Within r2SCAN, Cs6OS2 in P-3m1 is found to have a density of 4.415 g/cm³, a mean distance to the nearest neighbour of 2.989 Å, a lattice constant a of 7.980 Å, a lattice constant c of 5.986 Å and a mean distance from S to its 12 nearest neighbours of 3.844 Å.
Within r2SCAN, Mg2Y in I4/mmm is found to have an energy of formation of -0.08 eV/atom. As measured, Mg2Y (P63/mmc) has a formation enthalpy of -42.61 kJ/mol (calorimetry).
orthorhombic Be₂CdSSe₂ in Cmc2₁ was studied in PET-MAD-S 1.6 (machine-learned potential), where its bulk modulus equals 71 GPa.
TaMo6 in R-3m (+2% biaxial strain in the (0001) plane) was studied in optB88-vdW, where its theoretical band gap equals 0.00 eV.
cubic CaLaPdAg in F4̄3m was studied in r2SCAN, where its density of states within about 0.2 eV of the Fermi level equals 0.629 states/eV per atom, its mean Fermi velocity equals 5.429 10⁵ m/s, its Drude plasma energy (mean over directions) equals 4.588 eV and its resistivity times mean free path, ρλ (mean over directions) equals 13.17 10⁻¹⁶ Ω m².
Within PBEsol, orthorhombic Al₅NP₄ in Imm2 is found to have a volume of 18.0 Å³/atom.
tetragonal ordered AuIn₀.₅Ga₀.₅Se₂ in I4̄2m was studied in r²SCAN+SOC, where its volume equals 26.0 Å³/atom.
Within SG4, GaAl2N3 in Immm is found to have an energy of formation of -0.89 eV/atom.
tetragonal LiYS₂ in P4/mmm was studied in PBEsol, where its lowest optical phonon at the zone centre (negative if imaginary) equals 92.78 cm⁻¹.
V2STe3 in P-3m1 was studied in r²SCAN+rVV10, where its density equals 5.970 g/cm³, its mean distance to the nearest neighbour equals 2.594 Å, its lattice constant a equals 3.504 Å, its lattice constant c equals 27.03 Å and its mean distance from the V site to its 6 nearest neighbours equals 2.623 Å.
Within PBEsol, trigonal ordered Mg₀.₅Cd₀.₂₅Zn₀.₂₅Se in P3m1 is found to have an elastic constant C13 of 36.71 GPa, an elastic constant C33 of 85.81 GPa, an elastic constant C44 of 13.55 GPa, a Poisson's ratio (Hill average) of 0.358, a longitudinal speed of sound in a polycrystal of 4.086 km/s and a transverse speed of sound in a polycrystal of 1.920 km/s.
rhombohedral Pb₃MgSe₂Te₂ in R3m (+2% biaxial strain parallel to (101̄0), zero out-of-plane strain) was studied in r2SCAN, where its lowest optical phonon at the zone centre (negative if imaginary) equals 29.12 cm⁻¹.
Within r²SCAN+D4, BeZn3S4 in P-4m2 is found to have a mean electron mass of 0.25 m_e.
orthorhombic BaMgAg₂Ga in Imm2 was studied in r2SCAN, where its energy of formation equals -0.25 eV/atom.
tetragonal antimony(III) telluride (Sb₂Te₃) in I4₁md was studied in PET-OMat-S (machine-learned potential), where its volume equals 38.3 Å³/atom. In experiments on Sb2Te3 (R-3m), the volume is 31.24 Å³/atom (diffraction).
orthorhombic ordered InP₀.₇₅Sb₀.₂₅ in Pmm2 was studied in r2SCAN, where its lowest optical phonon at the zone centre (negative if imaginary) equals 45.14 cm⁻¹.
orthorhombic ScAgGa in Imm2 was studied in MS-B86bl, where its energy of formation equals -0.53 eV/atom.
cubic FrBiN₂ in Fd3̄m was studied in PBEsol, where its elastic constant C11 equals 39.90 GPa, its elastic constant C12 equals 40.04 GPa and its elastic constant C44 equals 21.02 GPa.
Within v2-sregTM, AuInSn in R-3m is found to have a density of states within about 0.2 eV of the Fermi level of 0.374 states/eV per atom.
Within HSE06, tetragonal TaZnAl₂ in I4̄m2 is found to have a volume of 15.6 Å³/atom.
AlGa3S4Te2 in Cm was studied in WC, where its energy of formation equals -0.64 eV/atom.
monoclinic ordered HgGa₀.₅Al₀.₅ in C2/m was studied in r²SCAN+SOC (remark: doubtful), where its mean Fermi velocity equals 11.61 10⁵ m/s.
tetragonal NbRu₂Ni in P4/mmm was studied in HSE06, where its elastic Debye temperature equals 508.2 K.
Within LDA, tetragonal NaCaBN₂ in I4̄m2 is found to have an energy of formation of -1.04 eV/atom.
L12 TiPd₃ (+1.5% axial strain in the [111] direction) was studied in HSE06, where its theoretical band gap equals 0.00 eV.
Within r2SCAN, rhombohedral ordered CdS₀.₈Se₀.₂ in R3m (8 GPa) is found to have a lowest optical phonon at the zone centre (negative if imaginary) of 10.47 cm⁻¹.
3C-silicon carbide in F4̄3m was studied in r2SCAN, where its lattice constant a equals 4.355 Å, its density equals 3.224 g/cm³, its mean distance to the nearest neighbour equals 1.886 Å, its shortest distance from Si to its first shell of neighbours equals 1.886 Å and its longest distance from Si to its first shell of neighbours equals 1.886 Å. When SiC (F-43m) is measured, a = 4.36 Å (3C, 298 K) and the density is 3.2 g/cm³ (3C, 300 K).
monoclinic AlBN₂ in Pm (10 GPa) was studied in rev-vdW-DF2, where its lowest optical phonon at the zone centre (negative if imaginary) equals 430.1 cm⁻¹, its mean lattice thermal conductivity at 300 K equals 147.3 W/(m K), its lattice thermal conductivity across the c axis at 300 K equals 156.4 W/(m K) and its mean lattice thermal conductivity at 300 K with a single isotope of each element equals 151.0 W/(m K).
orthorhombic platinum monogermanide ((100) plane strained biaxially by +0.75%) was studied in r²SCAN+SOC, where its theoretical band gap equals 0.00 eV. As measured, unstrained PtGe (B31, Pnma) has a band gap of 0 eV (a metal, no gap).
orthorhombic Zr₃Al in Pmmn was studied in HSE06 (remark: doubtful: it includes the strain energy of another functional's geometry), where its energy of formation equals -0.28 eV/atom.
Cd2Ge2P3Sb in C2 was studied in LDA, where its mean electron mass equals 0.05 m_e.
orthorhombic PtGaAl₂ in Cmcm was studied in r²SCAN+rVV10, where its energy of formation equals -0.56 eV/atom.